| crystal | symmetry | case | functional | remark | result | measured |
|---|---|---|---|---|---|---|
| Hf3Ag | Pm-3m | - | GGA-PBE | without LO-TO splitting | top optical phonon 153 cm-1 | - |
| KLaCr2O6 | P4/mmm | - | GGA-PBE | without LO-TO splitting | top optical phonon 535 cm-1 | - |
| Mn3Fe3Sn2 | P-6m2 | (0001)-plane biaxial strain: -3% | GGA-PBE | - | density of states within about 0.2 eV of the Fermi level 0.918 states/eV per atom; spin polarisation near the Fermi level 15.59 %; largest spin moment on one atom 1.979 μB; energy relative to the unstrained cell 22.92 meV/atom; mean in-plane stress, positive in tension -9.505 GPa | - |
| orthorhombic BeSiN2 | Pna21 | - | GGA-PBEsol | - | computed band gap 4.97 eV | - |
| zinc-blende tin monocarbide | - | - | PET-MAD-S 1.6+D3(BJ) (machine-learned potential) | - | shear modulus (Hill average) 85.58 GPa; Young's modulus (Hill average) 212.7 GPa; elastic constant C11 206.1 GPa; elastic constant C12 103.3 GPa; elastic constant C44 120.4 GPa; Poisson's ratio (Hill average) 0.242 | - |
| LaCo5 | P6/mmm | same cell size and shape as LaPt5 | AM05 | - | net moment 1.28 μB/atom | unstrained LaCo5 (CaCu5 type, P6/mmm): saturation moment per atom 1.18 μB |
| HfTi6C2N5 | R3m | - | MACE-MPA-0 (machine-learned potential) | - | bulk modulus 268 GPa | - |
| zinc-blende CdTe | F-43m | - | PET-OMat-S+D3(BJ) (machine-learned potential) | - | longitudinal speed of sound in a polycrystal 2.962 km/s; transverse speed of sound in a polycrystal 1.295 km/s; elastic Debye temperature 133.4 K | longitudinal speed of sound 3.4 km/s (zincblende, 300 K), transverse speed of sound 1.7 km/s (zincblende, 300 K), Debye temperature 164 K (from elastic constants) |
| TiVCl6 | P-31m | +1.6% uniaxial deformation along [0001], cell otherwise fixed | PBE+D3(BJ) | - | density of states within about 0.2 eV of the Fermi level 0.621 states/eV per atom; spin polarisation near the Fermi level 66.06 %; largest spin moment on one atom 1.901 μB; uniaxial stress, positive in tension 1.098 GPa | - |
| niobium(V) bromide | I4/m | - | optB88-vdW | - | computed band gap 1.06 eV | NbBr5 (phase not stated): band gap 2.0 eV |
| GaAlO3 | Cm | - | MACE-MPA-0 (machine-learned potential) | - | energy of formation -2.57 eV/atom | - |
| MgHf2Nb | Pmm2 | same cell size and shape as MgHf2Zr | GGA-PBEsol | - | mean distance to the nearest neighbour 3.052 Å; mean distance from the Nb site to its 12 nearest neighbours 3.112 Å | - |
| SnPtSe4 | P2/m | (100)-plane biaxial strain: -0.5% | r2SCAN+D3(BJ) | - | energy relative to the unstrained cell 0.567 meV/atom; mean in-plane stress, positive in tension -0.757 GPa | - |
| zirconium(IV) iodide | C2/c | (001)-plane biaxial strain: -1.5% | PBE+D3(BJ) | - | volume 38.4 Å³/atom | - |
| rock-salt vanadium(IV) carbide | Fm-3m | - | GGA-PBEsol | - | volume 8.8 Å³/atom | volume 9.14 Å³/atom (diffraction) |
| SnZnSSe | R3m | - | DFT-LDA | doubtful: the cell is unstable against strain in DFT | elastic constant C11 76.95 GPa; elastic constant C12 50.57 GPa; elastic constant C13 9.85 GPa; elastic constant C33 17.35 GPa; elastic constant C44 -2.80 GPa | - |